DFT results

## SrAuO2 (C2/m)
r2SCAN results
mean atomic volume: 15.8 Å³ per atom

## hexagonal Bi2Ge3O9 (#176)
HSE06+D3 results
mean atomic volume: 14.7 Å³ per atom
experimental value: volume = 14.86 Å³/atom (diffraction)

## orthorhombic AgHgAsO4 (#63)
r2SCAN results
mean atomic volume: 14.1 Å³ per atom

## BaMgGe (P4/nmm)
r2SCAN results
mean atomic volume: 28.7 Å³ per atom
experimental value: volume = 28.42 Å³/atom (diffraction)

## CaMg2H6 (P4/mmm)
r2SCAN+rVV10 results
mean atomic volume: 11.7 Å³ per atom

## fcc Sn
r2SCAN+rVV10 results
mean atomic volume: 26.8 Å³ per atom
experimental value: Sn (I41/amd): volume = 27.05 Å³/atom (diffraction)

## orthorhombic strontium gallium germanide Sr3GaGe3 (#44)
r2SCAN results
mean atomic volume: 27.2 Å³ per atom

## Li2HfP2 (P-4m2)
r2SCAN+rVV10 results
mean atomic volume: 19.6 Å³ per atom